Calculated properties

Calculations on zinc metastannate (space group No. 12) with PBE yield a calculated electronic band gap of 1.5 eV. When ZnSnO3 (R-3) is measured, the optical gap is 3.7 eV (at an unstated temperature, by optical absorption).

Calculations on TaOS (space group No. 31) with PBEsol yield an electronic DOS in a window of about ±0.2 eV centered on the Fermi energy of 0.531 states/eV per atom.

With rVV10, we obtain for titanium(III) oxychloride (space group No. 59) ((001)-plane biaxial strain: +3%) an electronic DOS in a window of about ±0.2 eV centered on the Fermi energy of 0.620 states/eV per atom and an avg. in-plane stress (+ = tension) of 5.061 GPa.

Calculations on kesterite Cu2HgSnSe4 with SevenNet-l3i5 (machine-learned potential) yield a second-order elastic constant C44 of 22.39 GPa, a VRH Poisson's ratio of 0.363, a longitudinal sound velocity vl (polycrystalline) of 3.467 km s⁻¹, a transverse sound velocity vt of the polycrystalline aggregate of 1.606 km s⁻¹ and an elastic-constant Debye temperature TD of 183.0 K.